First-principles data

formula & space group & system & functional & remark & result & expt. \\
\hline
CaCdF$_4$ (100) surface & C2/m, #12 & 18.7 Å film & PBEsol+D3 & - & computed E$_g$^dir 4.368 eV & - \\
Sr$_2$HfZrO$_6$ & I4/m, #87 & - & SevenNet-l3i5 (machine-learned potential) & - & E$_{form}$ -3.31 eV/atom & - \\
clinoenstatite-type MgGeO$_3$ (001) surface & - & 5.1 Å film & DFT-LDA & doubtful: the cells may differ in a second way, such as a distortion that only some of them made, so their differences needn't come from the stated change & IP 6.77 eV & - \\
ordered WGe$_{0.5}$Si$_{1.5}$ (010) surface & Amm2, #38 & 4.6 Å film & DFT (PBE) & - & specific surface energy 2.01 J/m^2 & - \\
β-TiBr$_3$ & - & Sn-on-Ti substitution, 1 in 6 & DFT (PBE) & - & density of states within about 0.4 eV of the Fermi energy 0.404 states/eV per atom; net spin magnetisation per cell 0.000 μ_B; largest local spin magnetic moment μ$_{spin}$ 0.000 μ_B & - \\
HfSnO$_4$ (110) surface & C2/m, #12 & 11.3 Å film & DFT (PBEsol) & - & IP 7.27 eV & - \\
GeSi$_{11}$ & P3m1, #156 & - & r²SCANh & - & computed largest eigenvalue gap in the neighborhood of the Fermi level 0.997 eV; computed occupied-unoccupied gap 0.997 eV & - \\
CaCd2C3N6 & C2/m & (010) surface, 10.7 Å film & r2SCAN meta-GGA & - & specific surface energy 0.54 J/m^2 & - \\
HgZnSSe (11$\bar{2}$0) surface & P3m1, #156 & 10.1 Å film & RPBE & - & electron affinity χ 4.16 eV & - \\
ScHfCN & R3m, #160 & O-on-N substitution, 25% O & r²SCAN+rVV10 & - & density of states within about 0.4 eV of the Fermi energy 0.106 states/eV per atom & - \\
LiZn & P4/mmm & neutral Li vacancy, 32-atom cell, Zn-rich & DFT (PBEsol) & - & E$_f$ 0.72 eV & - \\
ordered FeS$_{0.5}$Se$_{0.5}$ & P4mm, #99 & - & SevenNet-l3i5 (machine-learned potential) & doubtful: it includes the strain energy of another functional's geometry & E$_{form}$ -0.41 eV/atom & - \\
ZrGeO$_4$ & P4/nbm, #125 & Bi-on-Ge substitution, 1 in 4 & DFT (PBE) & - & net spin magnetisation per cell 0.968 μ_B; largest local spin magnetic moment μ$_{spin}$ 0.183 μ_B & - \\
K$_2$RbBi & Fm$\bar{3}$m, #225 & - & PET-MAD-S 1.6 (machine-learned potential) & - & mean atomic volume 40.5 Å^3/atom & - \\
Y$_2$ScInN$_4$ (100) surface & I$\bar{4}$m2, #119 & 7.2 Å film & PBE0+D3(BJ) & - & computed E$_g$^dir 2.685 eV & - \\
CdI2-type VTe$_2$ & - & free-standing 2D crystal, 1 layer & r²SCAN+D3(BJ) & - & electron work function 4.96 eV & VTe2 (P-3m1): work function 4.7 eV (film, 1 layer, (001) face, 300 K, synchrotron photoemission) \\